Calculations on Ti8N5 in P-4m2 with r2SCAN yield a volume of 11.5 Å³/atom. Calculations on triclinic LiHC2O2 in #2 with HSE06 yield a calculated least direct gap of 4.52 eV. Calculations on trigonal Cu3PO4 in #164 with HSE06 yield a calculated least direct gap of 2.46 eV. With spin-polarised G₀W₀@HSE06, we obtain for rhombohedral Sc3VO6 in #148 a margin from the conduction edge up to the lowest empty d level by G0W0 from HSE06 of 0.00 eV. With r2SCAN, we obtain for ScTi3N4 in R-3m a logarithmic mean energy of the phonons that couple in r2SCAN of 34.4 meV, a London penetration depth without defects in r2SCAN of 45 nm, a coherence length without defects in r2SCAN of 84 nm, a spread of the superconducting gap over the Fermi surface in r2SCAN of 38 % and a product of λ and the phonons' mean square energy in r2SCAN of 1102 meV². Calculations on NdOsI in P-3m1 with optB88-vdW yield a density of 8.23 g/cm³, an energy above competing phases of -19 meV/atom and a states at Fermi level of 0.47 per eV per atom. With r2SCAN+rVV10, we obtain for the (011) surface of As2S5 in Fdd2 a surface energy of 0.24 J/m2. Calculations on Ba2SiSe3S in P21/m with the RPA on formation and cohesion (on r2SCAN's orbitals) yield a cohesive energy by the RPA of 4.29 eV per atom and a formation energy by the RPA of -1.74 eV per atom. With diffusion Monte Carlo on cohesion (with LDA's fixed nodes, against r2SCAN), we obtain for monoclinic Na2Sb4O7 in #15 a correction by diffusion Monte Carlo to the cohesive energy of 0.00 eV per atom. With r2SCAN, we obtain for monoclinic Ta2NbC2 in #15 a volume of 13.0 Å³/atom. Calculations on SrCu3Mn4O12 in Im-3 with HSE06 (remark: the magnetic order is undecided) yield a magnetic moment of 0.45 μB/atom. Calculations on GaIr2O6 in P42/mnm with r2SCAN yield a formation energy of -1.23 eV/atom. With r2SCAN, we obtain for cubic Ga4GeS4 in #205 a density of 4.17 g/cm³, an energy above competing phases of 8 meV/atom and a cohesive energy of 3.69 eV/atom. With r2SCAN+U, we obtain for monoclinic VO(SeO3) in #14 a volume of 12.9 Å³/atom. With r2SCAN+U, we obtain for MnAl2O4 spinel in Fd-3m a volume of 9.9 Å³/atom. Calculations on rock salt SrO in #225 with SCAN yield a formation energy of -2.99 eV/atom. As measured, it has a formation enthalpy of -141.2 kcal/mol, or -3.062 eV/atom. Calculations on hexagonal YCo2Ga3 in #191 with r2SCAN yield a magnetic moment of 0.00 μB/atom. With r2SCAN+rVV10, we obtain for TlSe-type InGaTe2 a shear modulus of 17 GPa and a Young's modulus of 41 GPa. With r2SCAN+rVV10, we obtain for tetragonal Ca3SnSe4 in #123 a formation energy of -1.85 eV/atom. Calculations on rock-salt CaO in Fm-3m with r2SCAN yield a volume of 13.8 Å³/atom. When it is measured, the volume is 13.92 Å³/atom (300 K, diffraction). Calculations on cubic Hg3S2F2 in #199 with QSGW yield a calculated band gap of 4.22 eV. Calculations on tetragonal BiCu3Se4 in #121 with r2SCAN yield a magnetic moment of 0.00 μB/atom. With r2SCAN+U, we obtain for CaV3O6 in P42/nmc a largest atomic moment of 1.60 μB, a magnetisation of 0.56 T, a size of the spin polarisation at Fermi level of 100 % and a lead of parallel spins over the best other order of 11 meV per magnetic atom. Calculations on orthorhombic SrCuSn2 in #63 with r2SCAN yield a volume of 25.5 Å³/atom. When it is measured, the volume is 25.24 Å³/atom (diffraction).